First-principles data

Crystal; Symmetry; System; Functional; Remark; Result; experimental value
Ca2Pd3AuSi4; P-4m2; -; r2SCAN meta-GGA; -; "unit-cell parameter a 4.242 Å; lattice parameter c 9.852 Å"; -
PbTe2(001) slab; Pnnm; film thickness 9.5 Å; BEEF-vdW; -; electron affinity 4.05 eV; -
α-PbO2-type SnO2; -; -; DSH; -; calculated Eg 4.15 eV; SnO2 (Pbcn): band gap = 3.74 eV (film, optical transmission)
Ti2NbSn; P42/mmc; Zr substituting for Nb, 1 in 8; DFT (PBEsol); -; substitution energy E_sub -0.16 eV; -
Al2Ga2YLa; P-3m1; neutral La_{i} center, 24-site supercell, all Δμ = 0 relative to the elemental phases; r2SCAN meta-GGA; -; formation enthalpy 1.92 eV; -
Al2PdPtLa; P4/nmm; -; r2SCAN meta-GGA; -; DOS near EF (about ±0.2 eV) 0.676 states/eV per atom; -
ordered Ga0.5Al0.5P0.75Sb0.25; Amm2; neutral V_{P} center (site 2 of 2), supercell of 32 atoms; mTASK; -; "total spin moment ms of the cell 1 μ_B; maximum spin magnetic moment on a single atom 0.163 μ_B"; -
Al4AuAg3O8; Imm2; -; r2SCAN meta-GGA; -; Au–neighbour distance averaged over the 2 closest atoms 2.086 Å; -
Pb2MgSe3; P-3m1; Br_{Se} center (site 3 of 4), sublattice concentration 1/18; WC; -; calculated gap between the highest occupied and lowest unoccupied levels 0.000 eV; -
ZnSiO3; R32; neutral V_{O} center (2-fold site), 40-site supercell, all Δμ = 0 relative to the elemental phases; PBEsol+D3(BJ); doubtful: it includes the strain energy of another functional's geometry; formation enthalpy 6.54 eV; -
CsTlTe; P3m1; -; DFT (PBEsol); -; "directionally averaged hole effective mass (harmonic mean) 0.879 m_0; GH 5.37 GPa; Young's modulus E in the Hill approximation 14.38 GPa; single-crystal elastic constant C11 24.05 GPa; single-crystal elastic constant C12 9.29 GPa"; -
Ni2Pd5(100) slab; I4/mmm; film thickness 6.7 Å; HLE17; -; work function 5.26 eV; -
CaRbH2F; P4/mmm; Cs_{Rb} center, sublattice concentration 1/6; r2SCAN meta-GGA; -; substitution energy E_sub -0.06 eV; -
α-FeBiO3; -; -; r2SCAN meta-GGA; -; maximum spin magnetic moment on a single atom 3.881 μ_B; ordered moment = 4.11 μB (rhombohedrally distorted perovskite, single crystal, for Fe)
Y5Rh2Ag; Fmmm; Cu substituting for Ag, 1 in 4; DFT-LDA; doubtful: it includes the strain energy of another functional's geometry; substitution energy E_sub 0.66 eV; -
Pd3Ni3Pt2Ge4Si4; I4mm; -; vdW-DF-C09; doubtful: it includes the strain energy of another functional's geometry; mixing energy relative to PtNi3Ge2Si2 and PtPd3Ge2Si2 in the Pmm2 structure 18.17 meV atom⁻¹; -
Ni4B4ClF19; C2; -; PBEsol+DMFT; not the ground state; "maximum PM-phase persistent d-shell moment 1.936 μ_B; instantaneous d-shell moment (maximum over sites) 1.952 μ_B"; -
La6GeTe3S2; C2/m; I_{Te} center (site 2 of 2), sublattice concentration 1/9; DFT (PBEsol); -; substitution energy E_sub 0.40 eV; -
CuSrAs; P6_3/mmc; -; r2SCAN meta-GGA; -; "unit-cell parameter a 4.247 Å; lattice parameter c 8.570 Å; crystallographic density Dx 5.610 g/cc; mean nearest-neighbour distance 2.720 Å; minimum nearest-neighbour distance 2.452 Å"; a = 4.273 Å (X-ray diffraction)
V2Ta3C5; -; slab cut parallel to the (100) plane, ~9 Å slab cut parallel to {211} of the cubic parent structure, with Hf occupying the outermost Ta sites; r2SCAN meta-GGA; -; DOS near EF (about ±0.2 eV) 0.465 states/eV per atom; -
NiPt3Ti4Ge4; R3m; neutral V_{Ge} center (site 2 of 4), supercell of 36 atoms; DFT (PBEsol); doubtful: the moment doesn't fit the electron count, so bands are partly filled on this k-mesh; "total spin moment ms of the cell 0.819 μ_B; maximum spin magnetic moment on a single atom 0.107 μ_B"; -
MnTi2Se6; C2/m; -; DFT (PBEsol); -; "DOS near EF (about ±0.4 eV) 0.429 states/eV per atom; electron spin polarization in an energy window around EF -6.21 %; maximum spin magnetic moment on a single atom 2.801 μ_B"; -
antifluorite Li2O; -; Fe_{Li} center, sublattice concentration 1/32; r²SCAN+rVV10; -; substitution energy E_sub 4.39 eV; -
Ir6HfSi4; P-6m2; neutral V_{Si} center (6-fold site), supercell of 33 atoms; HSE06 hybrid DFT; -; DOS near EF (about ±0.4 eV) 0.260 states/eV per atom; -